| compound | symmetry | system | method | remark | highest zone-center phonon [cm-1] | expt. |
|---|---|---|---|---|---|---|
| SiC (silicon carbide) | P3m1 | - | GFN1-xTB (tight binding) | without LO-TO splitting | 765 | SiC (3-layer polytype, F-43m): highest zone-centre phonon = 795 cm⁻¹ (Raman) |
| Z-phase TaCrN | P4/nmm | -0.75% biaxial strain in the (001) plane | HSE06 | without LO-TO splitting | 635 | - |
| SrO$_{2}$ (strontium peroxide) | Cmcm | -3% uniaxial strain along [100], other dimensions held | GAM | without LO-TO splitting | 843 | unstrained SrO2 (I4/mmm): highest zone-centre phonon = 865 cm⁻¹ (powder, Raman) |
| V$_{3}$Mo$_{5}$ | Im$\bar{3}$m | - | LDA | without LO-TO splitting | 302 | - |
| MnFe$_{2}$Si | Fm$\bar{3}$m | +0.75% uniaxial strain along [001] | PBEsol | without LO-TO splitting | 350 | - |
| Ta$_{2}$WNi | P4/mmm | - | PBEsol | without LO-TO splitting | 201 | - |
| HfTe$_{2}$ (hafnium ditelluride) | P6$_{3}$mc | at 4.5 GPa | rVV10 | without LO-TO splitting | 191 | - |
| EuMgZnAl | F-43m | at 1.5 GPa | HSE06 | without LO-TO splitting | 235 | - |